Simulation summary

Crystal  Space group  Case  Method  Volume [Å³/atom]  experiment
ordered Ge0.625Si0.375  Cm, no. 8  (010) biaxial strain, ε = -1%  r²SCAN  21.3  -
Zr4InSnN2  P-6m2  -  GGA-PBEsol  16.9  -
AlBAs2  R3m, no. 160  pressure: 10 GPa  r²SCAN  16.6  -
infinite-layer SrCuO2  P4/mmm  -  GGA-PBEsol  13.0  -
Pb2SnS3  Immm  +1% biaxial strain in the (010) plane  AM05  26.2  -
Sr2H4SeS3  Cm, no. 8  -1% axial strain in the [001] direction  rVV10  22.3  -
ordered Pb2SnSe0.5Te2.5  P3m1, no. 156  -  GGA-PBEsol  31.8  -
MgSnTe2  R-3m, no. 166  -  GGA-PBEsol  28.6  -
NbS (niobium monosulfide)  P-6m2, no. 187  -  r2SCAN-L  15.7  volume = 15.55 Å³/atom (diffraction)
AuAg2Zn  I-4m2, no. 119  -  HSE  16.8  -
LiScPtSi  F-43m, no. 216  (001) biaxial strain, ε = -1%  WC  14.5  -
ZnO  P42/mnm  +0.8% uniaxial strain along [001]  r²SCAN  12.4  unstrained ZnO (P63mc): volume = 11.90 Å³/atom (293 K, diffraction)